Computed values

## monoclinic Sn₂VHfS₈ (C2/m, No. 12)
DFT-r2SCAN results
remark: doubtful: it includes the strain energy of another functional's geometry
formation energy: -0.89 eV/atom

## Hf4AuMgAl6 (C2/m)
DFT-PBE results
theoretical band gap: 0.00 eV

## YFe3 (R-3m), -0.8% biaxial strain in the (0001) plane
DFT-PBE results
volume: 15.0 Å³/atom

## hexagonal WC (tungsten carbide) (P6₃mc, No. 186)
DFT-PBEsol results
volume: 12.4 Å³/atom
experiment: WC (P-6m2): volume = 10.38 Å³/atom (300 K, diffraction)

## vacancy-ordered double perovskite PdCs₂I₆, +2% uniaxial strain along [110]
r2SCAN+D3(BJ) results
remark: doubtful: the gap is so narrow that the bands may be crossed or inverted
theoretical smallest direct gap: 0.102 eV

## PdCrO2 (C2/m), -1.5% biaxial strain in the (001) plane
PET-OMat-S (machine-learned potential) results
volume: 11.6 Å³/atom

## trigonal Al₆P₅As (P3m1, No. 156)
SevenNet-0 (machine-learned potential) results
shear modulus (Hill average): 32.77 GPa
Young's modulus (Hill average): 86.95 GPa
elastic constant C11: 128.3 GPa
elastic constant C12: 65.44 GPa
elastic constant C13: 54.72 GPa
elastic constant C33: 146.7 GPa

## orthorhombic ordered Sn₀.₄Ge₀.₂Si₀.₄ (Imm2, No. 44)
DFT-r2SCAN results
longest distance from Sn to its first shell of neighbours: 2.760 Å

## rhombohedral ordered CdSe₀.₅Te₀.₅ (R3̄m, No. 166)
DFT-PBE results
density of states within about 0.2 eV of the Fermi level: 0.323 states/eV per atom
mean Fermi velocity: 4.380 10⁵ m/s

## monoclinic ordered Ge₀.₂₅Sn₀.₇₅Se (Cm, No. 8), at 2 GPa
rev-vdW-DF2 results
volume: 25.4 Å³/atom

## monoclinic ordered NaSbTe₀.₅Se₁.₅ (Pm, No. 6), -1% biaxial strain in the (001) plane
DFT-PBEsol results
lattice constant a: 7.122 Å
lattice constant b: 4.118 Å
lattice constant c: 7.583 Å
density: 5.143 g/cm³
mean distance to the nearest neighbour: 2.896 Å
shortest distance from Na to its first shell of neighbours: 2.923 Å

## rhombohedral ordered In₁.₅Al₀.₅O₃ (R3, No. 146), +2.4% biaxial strain in the (10-10) plane
DFT-PBE results
energy relative to the unstrained cell: 10.33 meV/atom
mean in-plane stress, positive in tension: 5.864 GPa